At the MS2 level, HfGeSe₄ in #88 shows an electronic DOS in a window of about ±0.4 eV centered on the Fermi energy of 0.215 states/eV per atom.
At the DFT (r2SCAN) level, MgHF in Cmmm shows a ΔE relative to the Pmn21 configuration of 4.204 meV atom⁻¹.
At the MEAM (force field) level, L12 VPd₃ ((001) biaxial strain, ε = -0.5%) shows an elastic strain energy of 0.428 meV atom⁻¹ and an average of the two in-plane principal stresses (tension taken as positive) of -0.958 GPa.
At the DFT (r2SCAN) level, MgZr₃N in #221 shows a Voigt-Reuss-Hill Poisson ratio ν_VRH of 0.274, a longitudinal wave velocity of the polycrystalline aggregate of 6.371 km s⁻¹, a S-wave velocity of the polycrystalline material of 3.554 km s⁻¹ and a Debye temperature from elastic constants of 445.8 K.
According to r²SCAN+D3(BJ), Ag₂SnCl₆ in #148 (biaxially strained by -3% in the (0001) plane, cell otherwise fixed) (remark: doubtful) has a directionally averaged hole effective mass (harmonic mean) of 1.804 m₀.
At the DFT (r2SCAN) level, PuB₂C in #166 ((101̄0) biaxial strain, ε = +3%) shows a calculated band gap of 0.00 eV. In the lab, unstrained PuB2C (R-3m) shows a band gap of 0 eV (a metal, no gap).
According to hybrid DFT (HSE06), LuScSi₂ in #38 has a mean atomic volume of 19.1 Å³/atom.
According to DFT (r2SCAN), AgAl3 in P63/mmc has a ρ of 4.383 g/cm^3, a ⟨dNN⟩ of 2.635 Å, a unit cell dimension a of 4.513 Å, a c-axis length of 8.112 Å and a ⟨dNN⟩ (Ag site, 11-fold coordination) of 2.806 Å.